DFT results

With r²SCAN+rVV10, we obtain for cesium thorium nickel germanide (CsThNi4Ge4) (P4/mmm) a volume of 19.9 Å³ per atom.
With our DFT code (PBEsol), we obtain for Si: silicon with 1 C and 2 H added, structure a73453 an energy relative to the starting structure of 1.77 eV.
Calculations on CuInS2, doped with 10^18.6 cm⁻³ Li, grown at 950 °C with anion share 1 and copper share 1 with VASP (PBEsol) yield a log10 hole carrier concentration (cm-3) of 20.70, a decimal logarithm of the compensation charge density in cm⁻³ of 18.42 and a supersaturation expressed as a chemical potential difference of -0.989 eV.
Calculations on lutetium scandium vanadium oxide (LuScV2O8) (I-4m2) with HSE06 hybrid DFT yield a calculated electronic band gap of 4.30 eV.
With r²SCAN+rVV10, we obtain for CdZn4Cl10 (C2/m) a magnetic moment per atom of 0.00 Bohr magnetons per atom.
With r2SCAN meta-GGA, we obtain for the (10-11) facet of HfTi2 intermetallic (P6/mmm) a WF of 3.93 eV.
With r2SCAN meta-GGA, we obtain for the (001) facet of Ba2ScRh3 intermetallic (Immm) a surface energy σ of 0.18 J m⁻².
Calculations on silver tantalum oxide (AgTaO3) (R-3c) with r²SCAN+rVV10 yield a theoretical density of 9.32 g/cm³, a ΔE vs. competing phases of -7 meV atom⁻¹ and an atomization energy per atom of 6.28 eV atom⁻¹. As measured, AgTaO3 (perovskite type) has a density of 9.244 g/cm³ (X-ray cell volume).
With r²SCAN+D4, we obtain for Mo2O5Cl2 (P-1) a ΔE_f of -1.82 eV atom⁻¹.
Calculations on the (001) facet of GdFeO3-type PaNaO3 with r²SCAN+rVV10 yield a surface energy σ of 1.23 J m⁻².
Calculations on BaCaPt intermetallic (I4/mmm) with DFT (PBE) yield a volume of 31.6 Å³ per atom.
Calculations on the (110) facet of Mg10Pd9Au2 intermetallic (I4mm) with r2SCAN meta-GGA yield a WF of 4.14 eV.
Calculations on the (110) facet of ZrCu2Zn intermetallic (Fm-3m) with DFT (PBE) yield a surface energy σ of 1.64 J m⁻².
Calculations on the (0001) facet of barium thorium gold germanide (BaTh3Au2Ge4) (R-3m) with r2SCAN meta-GGA yield a WF of 1.51 eV.
With r2SCAN meta-GGA, we obtain for Mo5Sn (P4/nmm) a ΔE_f of 0.10 eV atom⁻¹.
With r2SCAN meta-GGA, we obtain for t-NbLaO4 a volume of 14.2 Å³ per atom. In the lab, NbLaO4 (C2/c) shows a volume of 13.95 Å³/atom (diffraction).
Calculations on BaIn2SiSe6 (I422) with r²SCAN+rVV10 yield a volume of 30.7 Å³ per atom.
Calculations on the (111) facet of perovskite-type Rh3YB (Pm-3m) with r²SCAN+rVV10 yield a surface energy σ of 2.51 J m⁻².
With r2SCAN meta-GGA, we obtain for potassium lutetium yttrium oxide (K2LuYO4) (P2/m) a theoretical density of 5.40 g/cm³ and an atomization energy per atom of 5.70 eV atom⁻¹.
With HSE06 hybrid DFT, we obtain for dolomite-type BaTiB2O6 a calculated electronic band gap of 4.23 eV.
Calculations on the (101) facet of actinium nickel germanide (AcNiGe2) (I41/amd) (no spin) with r2SCAN meta-GGA yield a WF of 3.14 eV.
Calculations on an interstitial hydrogen atom in lithium iridium fluoride (Li3IrF6) (R3) with r²SCAN, against HSE06's band edges yield a depth of the hydrogen interstitial donor level below the conduction band edge of 2.82 eV, an acceptor ionization energy ΔE_A from the valence band edge of 2.05 eV and a deepest defect transition level, from the nearer of the VBM and CBM of 2.05 eV.
Calculations on Cd2As3Cl (C2/c) with r²SCAN+rVV10 yield a volume of 25.1 Å³ per atom.
With r²SCAN+rVV10, we obtain for the (100) facet of rock-salt LaS (Fm-3m) a WF of 2.13 eV. Measurements on LaS (phase not stated) find a work function of 3.73 eV (1500 K, thermionic emission).
Calculations on chalcopyrite ZnSiP2 (I-42d) with r²SCAN+rVV10 yield a volume of 18.8 Å³ per atom.
With r²SCAN+rVV10, we obtain for FeOCl-type TiNBr a volume of 18.2 Å³ per atom. In the lab, it shows a volume of 18.26 Å³/atom (diffraction).
With DD-r²SCANH with spin-orbit coupling, we obtain for rubidium lithium tungsten oxide (RbLiWO4) (I-4) a calculated electronic band gap of 8.82 eV.
With r2SCAN meta-GGA, we obtain for the (110) surface of Al2CO (Pmc21) an ionisation energy IE at the slab's level of DFT of 5.87 eV and an electron affinity χ at the slab's level of theory of 2.87 eV.
With PBEsol, at the excited state's structure, we obtain for lutetium yttrium fluoride (LuYF6) (P-6) an energy gap from the Ce³⁺ 5d level up to the bottom of the conduction band of 1.47 eV.
With DFT (PBEsol), we obtain for praseodymium nickel arsenide (PrNiAs2) (P42/mmc) a volume of 19.5 Å³ per atom.
Calculations on potassium scandium arsenide (K3ScAs2) (Ibam) with r²SCAN+rVV10 yield a ΔE_f of -0.88 eV atom⁻¹.
Calculations on a crystal of SnSe grown at anion share 0.6 and a temperature of 700 °C, with sodium doping of 10^20.2 per cm³ with HSE (33% exact exchange) defect energies in mass action yield a log10 hole carrier concentration (cm-3) of 20.18, a log10 dopant solubility [cm^-3] of 20.08 and a supersaturation expressed as a chemical potential difference of 0.0531 eV.